First-principles data

formula	space group	system	theory	remark	volume [Å³/atom]	measured
tetragonal Al8Pb	I4/mmm	-	DFT (PBEsol)	-	18.1	-
orthorhombic Ba2ZnBi2	Ibam	+2.4% uniaxial strain along [010]	DFT (PBEsol)	-	36.9	unstrained Ba2ZnBi2 (Ibam): volume 36.96 Å³/atom (200 K, diffraction)
Hg5ZnSe5Te	P3	-	Stillinger-Weber (force field)	-	28.0	-
tetragonal Eu2STe	P4/mmm	-	DFT (PBEsol)	-	28.2	-
hexagonal NbPtIn	P-62m	-	r2SCAN meta-GGA	-	17.9	-
monoclinic NaSnF2Cl	P2_1/m	-	HSE06 hybrid DFT	-	19.7	-
S	P3221	at 0.5 GPa	HSE06+D3	-	25.1	S (Fddd) at ambient pressure: volume 25.52 Å³/atom (diffraction)
triclinic PN2Cl5	P1	at 1.5 GPa	r2SCAN+D3(BJ)	-	22.2	-
cubic NaAg2AlF6	Fm-3m	at 6 GPa	DFT (PBEsol)	-	11.6	-
trigonal IrGe4	P3_121	+1% uniaxial strain along [11-20]	HSE06 hybrid DFT	-	17.4	-
hexagonal AuCuIn2	P-6m2	-	BEEF-vdW	-	21.3	-
rhombohedral SnSe2	R-3m	-	rev-vdW-DF2	-	27.0	SnSe2 (P-3m1): volume 25.74 Å³/atom (diffraction)
orthorhombic C4H6N2S2Ge	Pmmn	-	SevenNet-l3i5+D3(BJ) (machine-learned potential)	doubtful: it relaxed to a cell whose proportions differ from the given one's by over 8%	13.0	-
tetragonal Ba5Se4Te	I4/m	-	PET-OMat-S (machine-learned potential)	-	38.8	-
Y3Ni4Sn4	Immm	-	MACE-MPA-0 (machine-learned potential)	-	20.1	-
tetragonal Sr2Pd3CuBi4	P-4m2	-1.6% uniaxial strain along [100]	r2SCAN meta-GGA	-	25.3	-